DFT results

With r²SCANh, we obtain for Ba(ClO3)2 (space group Fdd2) a volume of 16.9 Å³ per atom.

Calculations on Ga5Ge (space group Cmmm) with r2SCAN yield a volume of 18.1 Å³ per atom.

With r²SCAN+rVV10, we obtain for InGe2SbTe5 (space group P3m1) a volume of 29.7 Å³ per atom.

Measurements on (C4H4N2)(C2I2) (P-1) find a volume of 15.73 Å³/atom (293 K, diffraction). With r²SCAN+rVV10, we obtain for triclinic (C₄H₄N₂)(C₂I₂) (space group P1̄) a volume of 15.1 Å³ per atom.

With r2SCAN, we obtain for trigonal Cr₂Mn₃Ga (space group P3̄m1) a volume of 14.3 Å³ per atom.

Calculations on tetragonal Hf₃ZrO₈ (space group I4̄2m) with r2SCAN yield a volume of 11.1 Å³ per atom.

With r²SCAN+rVV10, we obtain for tetragonal YPt₃Ge (space group P4mm) a volume of 18.4 Å³ per atom.

With r2SCAN, we obtain for monoclinic BaMg₃Hg₂ (space group C2/m) a volume of 27.3 Å³ per atom.

With r²SCAN+U, we obtain for CsTlMnCl4 (space group P4/nmm) a volume of 30.4 Å³ per atom.

Calculations on Pb4SnTeS4 (space group R3m) with r2SCAN yield a volume of 27.7 Å³ per atom.

Calculations on orthorhombic NaNb₂O₄ (space group Imm2) with r2SCAN yield a volume of 12.9 Å³ per atom.

Calculations on orthorhombic SmMn₂O₅ (space group Pbam) with r2SCAN yield a volume of 11.2 Å³ per atom.

With r²SCAN+U, we obtain for GaCr(BO3)2 (space group R-3) a volume of 8.6 Å³ per atom.

Calculations on HfSiAs (space group P4/nmm) with r²SCAN+rVV10 yield a volume of 17.5 Å³ per atom.

With r2SCAN, we obtain for orthorhombic FeCoSi (space group Pnma) a volume of 11.0 Å³ per atom.

With HSE06, we obtain for monoclinic Cu₂SiTe₃ (space group Cc) a volume of 26.3 Å³ per atom.